Computed values

1. cubic Laves phase DyAl$_{2}$: WC average DOS within approximately ±0.2 eV of the Fermi level 4.818 states/eV per atom, spin polarisation near the Fermi level -86.01 %, largest local spin magnetic moment μ$_{spin}$ 4.797 μB [measured: ordered moment = 9.5 μB (C15, for Dy, neutron diffraction)]
2. TiCoSi$_{4}$ in Amm2, #38: r2SCAN average volume per atom 12.9 Å³ per atom
3. PbSiGe2 in Ima2, Ima2 order: PBEsol average volume per atom 26.0 Å³ per atom
4. SrCuMnAs2 in I-4m2: r2SCAN lattice parameter a 4.061 Å, lattice constant c 12.51 Å, ρ$_{calc}$ 5.731 g/cc, average distance from each atom to its closest neighbor 2.658 Å
5. zinc-blende ZnS in F-43m, +1% uniaxial strain along [111]: GW (G₀W₀@PBEsol) calculated energy band gap 3.27 eV [measured: unstrained ZnS (zinc blende, F-43m): band gap = 3.68 eV (direct, bulk)]
6. dhcp Al in P6$_{3}$/mmc, #194: PBEsol average DOS within approximately ±0.2 eV of the Fermi level 0.404 states/eV per atom
7. Th$_{2}$Ag in I4/mcm, #140: PBEsol single-crystal elastic constant C33 112.5 GPa, single-crystal elastic constant C44 35.09 GPa, ν$_{H}$ 0.347, longitudinal wave velocity of the polycrystalline aggregate 3.180 km/s, isotropic aggregate V$_{S}$ 1.540 km/s, Θ$_{D}$ (elastic) 172.3 K
8. gamma-GaSe in R3m, #160, +2% biaxial strain in the (0001) plane, other dimensions held: PBE0@PBE (remark: doubtful: the step to a band edge, which was taken from another method's bands, may not hold here) calculated energy band gap 1.37 eV [measured: unstrained GaSe (R3m): band gap = 2.0 eV]